## Ti2Rh intermetallic (I4/mmm)
PET-OMat-S (machine-learned potential) results
V/N: 15 A^3/atom

## TiV3Mo2C3 (P3m1)
r2SCAN meta-GGA results
V/N: 12 A^3/atom

## ordered Mg0.5Zn0.25Cd0.25Te (Pm), -2.4% equibiaxial strain in (001)
DFT (PBEsol) results
V/N: 31 A^3/atom

## InGaAlVAs4 (Pm), [100] axis strained uniaxially by +2.4%
SevenNet-0 (machine-learned potential) results
V/N: 25 A^3/atom

## NbMo2Cu intermetallic (Ama2)
r2SCAN meta-GGA results
V/N: 15 A^3/atom

## CrAl3 intermetallic (I4/mmm)
r²SCAN-L results
V/N: 14 A^3/atom

## Sr2AlNbO6 (strontium aluminum niobium oxide) (P4/mmm)
r2SCAN meta-GGA results
V/N: 12 A^3/atom

## AgVGe (silver vanadium germanide) (P4/nmm)
r2SCAN meta-GGA results
V/N: 16 A^3/atom

## K4TlF5 (potassium thallium fluoride) (I4)
DFT (PBEsol) results
V/N: 19 A^3/atom

## YZrO2 (P4/mmm)
DFT (PBEsol) results
V/N: 13 A^3/atom

## ZnTaPt2 intermetallic (Pmm2)
PET-OMAD-S (machine-learned potential) results
V/N: 15 A^3/atom

## BaN2 (C2/c)
GAM results
V/N: 20 A^3/atom
measured: volume 18.37 Å³/atom (295 K, diffraction)